Simulation summary

compound; space group; system; theory; remark; volume [Å3/atom]; experimental value
Cd₃ZnTe₄; R3m, rhombohedral; -; PBEsol; -; 32.6; -
LaPtSn; P6̄m2, hexagonal; -1.2% biaxial strain parallel to (112̄0); r2SCAN+rVV10; -; 24.5; unstrained LaPtSn (Pnma): volume = 23.63 Å³/atom (diffraction)
BiInF₄; C2/c, monoclinic; -; HSE03+SOC; -; 21.5; -
ZrSi₃C₄; P4̄m2, tetragonal; -; mBEEF; -; 11.6; -
Cs₂SeN₂; R3̄m, rhombohedral; -; WC; -; 29.7; -
double perovskite MgLa₂GeO₆; -; +2% [112̄0] uniaxial strain; PBEsol; -; 11.7; -
Cu₂ZrS₃; C2/m, monoclinic; -; PBEsol; -; 18.0; -
Na; Im-3m; -1.5% biaxial strain in the (111) plane; HSE06; doubtful: the k-mesh, or the interpolation on it, may be too coarse; 36.6; unstrained Na (Im-3m): volume = 37.71 Å³/atom (5 K, diffraction)
SrPt3Tl2; P6/mmm; -; r2SCAN; -; 21.7; -
CaLaRh₂; Fm3̄m, cubic; -; r2SCAN+rVV10; -; 21.0; -
GdTeSe₂O; P4/nmm, tetragonal; -; HSE06; -; 22.4; -
CuC₂N₃ (copper(I) dicyanamide); Cmcm, orthorhombic; -; rev-vdW-DF2; -; 13.4; -
Cu₃Ga₃SiSe₈; P4̄, tetragonal; -; optPBE-vdW; -; 23.6; -
Ba₂GeO₄ (barium orthogermanate); Ama2, orthorhombic; -; PBEsol; -; 17.6; -
Ga₃BNAs₃; Amm2, orthorhombic; -; vdW-DF2; -; 19.4; -
Au₂ZnSiS₄; I4̄2m, tetragonal; -; WC; -; 20.2; -
SrScGa; P4/nmm, tetragonal; -; PBEsol; -; 27.7; -
Sr₂CuGe; Amm2, orthorhombic; -; PET-OMAD-S (machine-learned potential); -; 27.7; -
RbLi2ScSb2; P-3m1; -; r2SCAN; -; 27.2; -
Bi₂S₂Te; C2/m, monoclinic; -; SevenNet-l3i5+D3(BJ) (machine-learned potential); -; 28.2; -
In3GaNP2As; Pm; -; r2SCAN; -; 22.0; -
YAl₃Hf₂N₄; Cm, monoclinic; -; BEEF-vdW; -; 13.1; -
trigonal Se; P3121; +0.75% uniaxial strain along [1-100]; r2SCAN+D3(BJ); doubtful: it relaxed to a cell whose proportions differ from the given one's by over 8%; 27.2; unstrained Se (P3221): volume = 27.10 Å³/atom (diffraction)
ScCu₄Cd; F4̄3m, cubic; -; LDA; -; 13.6; -